First-principles data

ordered Cd0.5Hg0.5S0.5Te0.5 (P3m1), +0.5% uniaxial strain along [0001] / PBE+D3(BJ) (remark: without LO-TO splitting) / highest Γ-point phonon frequency 253 1/cm
ordered Si0.5Ge0.5 (Pmma), -2.4% uniaxial strain along [001] / DFT (PBEsol) / min. optical phonon freq. at Γ (imag. as negative) 90.29 1/cm
CsTlCl3 (cesium thallium trichloride) (Fm-3m) / DFT (PBE) / computed smallest valence-to-conduction band gap at the same k-point 1.563 eV
ZrSi2O6 (C2) / DFT (PBE) / orientationally averaged effective hole mass (harmonic average) 3.630 m_e
AgCu3Au2Sn2 (Amm2) / DFT-LDA / computed band gap E_g 0.00 eV
HfFeH2 (Cmmm) / DFT (PBEsol) (remark: doubtful) / cell volume per atom 8.3 A^3/atom
ordered In0.5Ga0.25Al0.25Sb (P-4m2) / SevenNet-l3i5 (machine-learned potential) / cell volume per atom 33.2 A^3/atom
PtGe (platinum monogermanide) (I-4m2) / DFT (PBEsol) / calculated density 13.27 g/cm³ / mean nearest-neighbor separation 2.553 Å / unit-cell parameter a 4.915 Å / c-axis lattice parameter 2.773 Å / average distance from the Pt site to its 6 nearest neighbors 2.627 Å
Ga3AlN4 (P-43m), +1% uniaxial strain along [111], other dimensions held / HSE06@PBE / computed smallest valence-to-conduction band gap at the same k-point 3.294 eV; vs experiment: Ga3AlN4 (alloy, P63mc): band gap 3.95 eV (film, 106 nm, 300 K, spectroscopic ellipsometry)
ordered Ga0.75Al0.25As (P3m1), at 2 GPa / DFT (PBE) / unit-cell parameter a 4.022 Å / c-axis lattice parameter 13.24 Å / calculated density 4.797 g/cm³ / mean nearest-neighbor separation 2.467 Å / minimum first-shell coordination distance d_min of Al 2.459 Å / maximum distance from Al to its first-shell neighbors 2.470 Å
MgSiNSb (P3m1), +1% uniaxial strain along [0001] / DFT (PBEsol) (remark: without LO-TO splitting) / highest Γ-point phonon frequency 852 1/cm
ordered MoSe0.5S1.5, two-dimensional crystal, -1.6% biaxial strain in its plane / r2SCAN meta-GGA (remark: doubtful) / EA 3.74 eV
α-Ti3C2Al / PET-OMat-S (machine-learned potential) / formation energy from the elements -0.81 eV atom⁻¹
MgZnO2 (P3m1), +3.6% biaxial strain in the (0001) plane, other dimensions held / DFT (PBE) / mean nearest-neighbor separation 2.042 Å / minimum first-shell coordination distance d_min of Mg 2.043 Å / maximum distance from Mg to its first-shell neighbors 2.043 Å
MgMnSeTe (Pm) / PET-OMat-S (machine-learned potential) (remark: without LO-TO splitting) / highest Γ-point phonon frequency 240 1/cm
Na2HOI (Pnma) / PBE+D4 (remark: doubtful: it includes the strain energy of another functional's geometry) / formation energy from the elements -1.40 eV atom⁻¹
In2GaP2Bi (P3m1), -1% biaxial strain in the (0001) plane / DFT-LDA / computed band gap E_g 0.00 eV
ordered Ta2.5Nb2.5Ge3 (Cm), +3.6% shear strain between [010] and [100] / DFT (PBEsol) / mean nearest-neighbor separation 2.614 Å / minimum first-shell coordination distance d_min of Ge 2.542 Å / maximum distance from Ge to its first-shell neighbors 2.994 Å
NbTi3Si2Ge2 (Pmmm), +2% uniaxial strain along [001] / DFT (PBEsol) / computed band gap E_g 0.00 eV
FeIrP (Amm2), -3% biaxial strain in the (001) plane / PET-OMat-S (machine-learned potential) / E(ε) − E(0) 16.38 meV per atom / direction-averaged in-plane stress σ_ip (positive for tension) -6.888 GPa
BaAl4Si3 (P4/mmm) / DFT-LDA / density of states within about 0.2 eV of the Fermi energy 0.395 states/eV per atom
LaSc2S4I (P4/mmm), on the lattice of LaSc2S4Br / DFT (PBEsol) / modulus of rigidity (Hill average) 14.12 GPa / Young's modulus E in the Hill approximation 39.42 GPa / C11 105.5 GPa / C12 62.41 GPa / C13 41.96 GPa
CrPd3 (R-3m) / DFT (PBE) (remark: not the ground state) / cell volume per atom 14.5 A^3/atom
ordered Mg0.8Zn0.2Se (I4/m) / DFT (PBE) / bulk modulus 63 GPa
B2AsSb (P3m1), -2.4% biaxial strain in the (0001) plane, other dimensions held / DFT (PBE) / min. optical phonon freq. at Γ (imag. as negative) 108.0 1/cm
corundum-type Ti2O3 (R-3c), +1% biaxial strain in the (10-10) plane, other dimensions held / DFT-LDA / computed band gap E_g 0.00 eV; vs experiment: unstrained Ti2O3 (corundum, R-3c): band gap 0.2 eV (298 K)
In5AlP6 (Cm), -1.5% uniaxial strain along [001] / r2SCAN+D3(BJ) / orientationally averaged effective hole mass (harmonic average) 0.225 m_e
Li4Ti5Ni3O16 (Cm) / PBE+U / largest atomic spin magnetic moment 1.750 μB
Cd3SeTe2 (I-4m2) / MACE-MPA-0 (machine-learned potential) / modulus of rigidity (Hill average) 12.15 GPa / Young's modulus E in the Hill approximation 32.65 GPa / C11 55.28 GPa / C12 18.49 GPa / C13 30.13 GPa / C33 45.07 GPa
In2GaPAs2 (Cm) / SevenNet-l3i5 (machine-learned potential) / bulk modulus 55 GPa
TiSiO4 (titanium orthosilicate) (Cmmm), -1.5% biaxial strain in the (001) plane / DFT (PBEsol) / cell volume per atom 8.9 A^3/atom
GaAlO3 (R-3c) / DFT (PBEsol) / min. optical phonon freq. at Γ (imag. as negative) -173.7 1/cm / mean high-frequency relative permittivity 4.046 / directionally averaged long-wavelength refractive index 2.011 / birefringence (n_e − n_o) -0.032